We ran SevenNet-0 (machine-learned potential) on PtAg₂CuAl₄ [P3m1] and found that its atomic volume is 16.2 Å3/atom.

We ran AM05 on iron monophosphide [Cmcm] and found that its atomic volume is 10.7 Å3/atom. In experiments on FeP (Pna21), the volume is 11.65 Å³/atom (diffraction).

When BaSbO₃ [R3̄] (-1.5% biaxial strain in the (11-20) plane) is calculated with SevenNet-0 (machine-learned potential), the atomic volume is 15.5 Å3/atom.

We ran TM on B₂AsSb [R3m] (+2.4% biaxial strain in the (0001) plane) and found that its atomic volume is 16.3 Å3/atom.

We ran PBEsol on stannite CuZn₂InS₄ and found that its atomic volume is 20.0 Å3/atom.

When AuInAg [R3̄m] is calculated with MACE-MPA-0 (machine-learned potential), the atomic volume is 23.2 Å3/atom.

When wurtzite indium antimonide (+0.75% uniaxial strain along [0001]) is calculated with PET-OMat-S (machine-learned potential), the atomic volume is 36.7 Å3/atom. In experiments on unstrained InSb (F-43m), the volume is 33.98 Å³/atom (diffraction).

When CaSr4Se3S2 [Cm] is calculated with PET-OMat-S (machine-learned potential), the atomic volume is 29.0 Å3/atom.